Calculated properties

We ran optB86b-vdW on BiHgF3 (space group R3m) and found that its energy of formation is -1.89 eV/atom.
We ran r2SCAN on NaAl(TeO₃)F₂ (space group No. 14) and found that its energy of formation is -2.41 eV/atom.
We ran r2SCAN on RhCuH₃ (space group No. 156) and found that its density is 7.94 g/cm³, its energy above competing phases is 93 meV/atom, its cohesive energy is 3.19 eV/atom and its states at Fermi level is 0.18 per eV per atom.
We ran PBEsol on AuGaTe₂ (space group No. 122) and found that its calculated band gap is 0.00 eV.
We ran PBEsol, harmonic on Li₃Sc₃Ge₂As (space group No. 189) (element: As) and found that its lowest optical phonon at Γ (negative if imaginary) by PBEsol is 117 cm⁻¹, its highest phonon at Γ without the LO shift by PBEsol is 476 cm⁻¹, its lowest phonon among the waves that double the cell (negative if imaginary) by PBEsol is 52 cm⁻¹, its most imaginary phonon (negative, or 0 if there is none) by PBEsol is 0 cm⁻¹, its top of the phonon spectrum by PBEsol is 481 cm⁻¹ and its mean phonon frequency by PBEsol is 240 cm⁻¹.
We ran r2SCAN+rVV10 on PbPdF₄ (space group No. 140) and found that its density is 7.02 g/cm³, its energy above competing phases is 3 meV/atom and its cohesive energy is 3.86 eV/atom. Measurements on PbPdF4 (I4/mcm) find a density of 6.92 g/cm³ (KBrF4 type, X-ray).
When Na₃Cu₃P₂ (space group No. 63) is calculated with r2SCAN+rVV10, the calculated band gap is 0.00 eV.
We ran r2SCAN+rVV10 on LaTe₂O₅Cl (space group No. 38) and found that its energy of formation is -1.91 eV/atom.
When B2 CoAl (space group No. 221) is calculated with PBEsol, the phonon-limited resistivity at 300 K along the best direction is 3.77 μΩ cm, the ratio of the highest to the lowest resistivity by direction is 1.00, the phonon-limited resistivity at 77 K by Ziman's formula is 0.29 μΩ cm, the rise of the phonon-limited resistivity with temperature at 300 K is 0.42 % per K, the Drude lifetime of the electrons at 300 K is 79.6 fs and the plasma energy in PBEsol is 4.04 eV.
When K₄Li₃Be₃(BF₄)F₁₂ (space group No. 161) is calculated with PBEsol, the energy of formation is -3.08 eV/atom.
We ran HSE06 on SrZn₂P₂ (space group No. 164) and found that its calculated band gap is 1.47 eV. As measured, it has a band gap of 1.7 eV (powder, diffuse reflectance).
When SiB3N3H4 (space group C2) is calculated with r2SCAN+rVV10, the energy of formation is -0.76 eV/atom.
We ran optB86b-vdW on MgAl2Te4 (space group R-3m) and found that its density is 4.51 g/cm³ and its energy above competing phases is 28 meV/atom.
We ran r2SCAN on NaCl-type SrO and found that its energy of formation is -2.98 eV/atom. Measurements on it find a formation enthalpy of -592 kJ/mol (298 K, Kubaschewski thermochemical tables).
We ran r2SCAN on YAlSn (space group No. 63) and found that its logarithmic mean energy of the phonons that couple in r2SCAN is 14.8 meV and its product of λ and the phonons' mean square energy in r2SCAN is 109 meV².
When TlCdF₃ fluoroperovskite (space group No. 221) is calculated with r2SCAN, the electronic permittivity by r2SCAN is 3.04.